Computed values

compound, symmetry, case, experiment, method, remark, result
monoclinic In2GaAl3Sb6, "Cm, monoclinic", -, -, GGA-PBE, -, density 4.784 g/cc; average nearest-neighbour interatomic distance 2.722 angstrom; unit-cell edge length a 19.57 angstrom; unit cell dimension b 4.499 angstrom; lattice parameter c 9.001 angstrom; angle β between the conventional lattice vectors a and c 103.3 deg
tetragonal Ag2MnGeSe4, "I-42m, tetragonal", -, -, PET-OMat-S (machine-learned potential), not the ground state, ΔH_f -0.12 eV/atom
L12 ScIn3, -, -, a = 4.46 Å (diffraction), GGA-PBEsol, -, density 7.319 g/cc; average nearest-neighbour interatomic distance 3.149 angstrom; unit-cell edge length a 4.454 angstrom; avg. NN distance at the Sc site (12 neighbors) 3.149 angstrom
SnSi3Ge4, Cm, -0.8% biaxial strain in the (001) plane, -, LDA, -, ΔE vs. the undeformed cell 1.615 meV per atom; mean biaxial stress (tension positive) -1.478 GPa